With PET-MAD, on structures that it relaxed and DFT didn't, we obtain for the (110) surface of YMo4Ge2 in Pnnm (remark: on the Mo side of (110), next to Mo) a dissociation barrier of adsorbed N₂ (MLIP, on MLIP-relaxed structures) of 0.63 eV, a transition-state energy for N₂ dissociation (MLIP energies and geometries) of -0.52 eV and a machine-learned force field (MLFF) energy of side-by-side N₂ dissociation products at MLFF-optimized geometries of -1.33 eV.
With r²SCAN, we obtain for the (001) surface of LuCuSe2 in Pnma a γ_surf of 0.44 J/m².
With r²SCAN, we obtain for monoclinic Nb₂Y₅O₁₂ in C2/m a ΔE_f of -3.59 eV per atom.
With r2SCAN+rVV10, we obtain for the (211) surface of zinc-blende CdS in F-43m a γ_surf of 0.75 J/m².
With r²SCAN, we obtain for orthorhombic SrGe₂B₂O₈ in Pnma a volume per atom of 11.8 Å3/atom. Experimentally, it has a volume of 11.79 Å³/atom (293 K, diffraction).
Calculations on monoclinic Mg₇Mo₈O₃₂ in C2 with r2SCAN+U yield a volume per atom of 13.7 Å3/atom.
Calculations on monoclinic Cd₂Sb₃I in C2/c with r2SCAN+rVV10 yield a total magnetic moment per atom of 0.00 μB/atom.
Calculations on triclinic ZnSr₆Ba₂₃O₃₀ in P1 (compare: mixture) with LDA against the same mixture relaxed again yield an energy above the competing phase assemblage in the local-density approximation of 36 meV/atom.
Calculations on tetragonal ZnNdPO in P4/nmm with HSE06 (remark: 4f levels left out) yield a calculated E_g of 1.71 eV.
With r²SCAN, we obtain for the (111) surface of tetragonal AlPt₅Ti in P4/mmm an E_vac − E_F of 5.03 eV.
Calculations on KCa2Ta3O10 in P-1 (no spin) with r²SCAN yield a ΔE_f of -3.19 eV per atom.
With r²SCAN, we obtain for rhombohedral W₄Ti₁₄B₄C₁₇ in R-3m a bulk modulus B_0 of 287 GPa.